At the r²SCAN level, Sn2Si3Ge3 in Pm (+2% uniaxial strain along [001]) (remark: without LO-TO splitting) shows a top optical phonon of 386 cm⁻¹.
According to PBEsol, ZnO (zinc(II) oxide) in R3m (remark: without LO-TO splitting) has a top optical phonon of 541 cm⁻¹. As measured, ZnO (P63mc) has a highest zone-centre phonon of 552 cm⁻¹ (the silent B1 mode, at 10 K, by inelastic neutron scattering, on a single crystal).
At the HSE12s level, Cu2ZnSnS4 (copper zinc tin sulfide) in I-4 (uniaxial strain ∥ [001]: +2%) (remark: without LO-TO splitting) shows a top optical phonon of 359 cm⁻¹. Experiment gives unstrained Cu2ZnSnS4 (I-4) a highest zone-centre phonon of 352 cm⁻¹ (single crystal, polarised Raman scattering).
At the PBEsol level, C1 Cu1 Nb2 S2 in P3m1 (under 10 GPa) (remark: without LO-TO splitting) shows a top optical phonon of 686 cm⁻¹.
At the r²SCAN level, palmierite-type barium orthovanadate (-1% (0001) biaxial strain) (remark: without LO-TO splitting) shows a top optical phonon of 872 cm⁻¹.
At the rVV10 level, Hf1 Se3 Te1 Zr1 in P3m1 (-2.25% axial strain along [1-100] at fixed cross-section) (remark: without LO-TO splitting) shows a top optical phonon of 242 cm⁻¹.
According to PBEsol, Al1 Mo1 Pt6 in P4/mmm (remark: without LO-TO splitting) has a top optical phonon of 254 cm⁻¹.
At the PBEsol level, Ca2ZnO3 in Immm (remark: without LO-TO splitting) shows a top optical phonon of 685 cm⁻¹.